Computed values

When O substituting for N (site 3 of 3) in Hf4ZrN5 (Immm) (20% O) is calculated with PW91, the density of states within about 0.4 eV of the Fermi level is 0.348 states/eV per atom. When face-centered cubic zirconium is calculated with DFT-PBE, the volume is 23.2 Å³/atom. In experiments on Zr (Im-3m), the volume is 23.72 Å³/atom (diffraction). When ordered HgS₀.₅Se₀.₅(010) surface (No. 8) (6.4 Å thick) is calculated with DFT-PBE (remark: doubtful: it includes the strain energy of another functional's geometry), the surface energy is 0.12 J/m2. We ran DFT (LDA) on Ca₂P (No. 166) and found that its density of states within about 0.2 eV of the Fermi level is 0.632 states/eV per atom and its mean Fermi velocity is 2.853 10⁵ m/s. We ran DFT-PBEsol on RuNi₂Cu₂(001) surface (No. 12) (4.1 Å thick) and found that its mean distance to the nearest neighbour is 2.427 Å, its distance between the film's outermost nuclei is 3.176 Å and its shortest distance between two atoms is 2.409 Å. We ran DFT-PBEsol on ordered GeS₀.₅Te₀.₅(010) surface (No. 8) (6.0 Å thick) and found that its electron affinity is 4.23 eV. We ran RPBE on ferroelectric orthorhombic zirconium oxide(100) surface (5.3 Å thick) (remark: doubtful: the cells may differ in a second way, such as a distortion that only some of them made, so their differences needn't come from the stated change) and found that its ionization energy is 6.97 eV. We ran rSCAN on B2 caesium iodide(110) surface (15.9 Å thick) (remark: doubtful: it includes the strain energy of another functional's geometry) and found that its surface energy is 0.13 J/m2. We ran PBE+D3(BJ) on ZrSnS₂Se₂ (No. 6) and found that its volume is 24.0 Å³/atom. We ran r²SCAN+D3(BJ) on the point defect Sb_{Mo} in 2H-molybdenum(IV) selenide (1/8 substitution) and found that its lattice constant a is 3.391 Å, its lattice constant c is 12.83 Å, its mean distance from the doped site to its 6 nearest neighbours is 2.667 Å and its change in volume per atom is 4.105 %. When LiNiAl₂(110) surface (No. 225) (6.2 Å thick) is calculated with PET-OMat-S (machine-learned potential), the surface energy is 1.22 J/m2. When FeSi-type PtAl(001) surface (12.2 Å thick) is calculated with DFT-r2SCAN, the work function is 4.51 eV. When B27 titanium monosilicide(001) surface (7.5 Å thick) is calculated with PET-OMAD-S (machine-learned potential), the surface energy is 2.49 J/m2. We ran DFT-PBEsol on Cu₂GaAlO₄(11-20) surface (No. 164) (7.4 Å thick) and found that its ionization energy is 4.78 eV. We ran DFT-PBE on the point defect V_{Si}⁰ (next to 2 Ge and 2 Si) in GeSi₂ (No. 12) (supercell of 36 atoms) and found that its theoretical gap between filled and empty levels is 0.000 eV. We ran DFT-PBEsol on Pd₂Pt₂SiGe₃ (No. 6) and found that its density is 11.21 g/cm³, its mean distance to the nearest neighbour is 2.463 Å, its lattice constant a is 5.699 Å, its lattice constant b is 3.614 Å, its lattice constant c is 6.103 Å and its β of the conventional cell is 90.06 °.